How well do first-principles methods describe LaAuSn (P63mc)?

Lattice constant c
- calculated, PBEsol: 7.746 Å
- calculated, r²SCAN: 8.065 Å
- measured: 7.863 Å (LiGaGe-type hexagonal, single crystal, 296 K, single-crystal XRD)

Lattice constant a
- calculated, r²SCAN: 4.761 Å
- calculated, PBEsol: 4.752 Å
- measured: 4.738 Å (LiGaGe-type hexagonal, single crystal, 296 K, single-crystal XRD)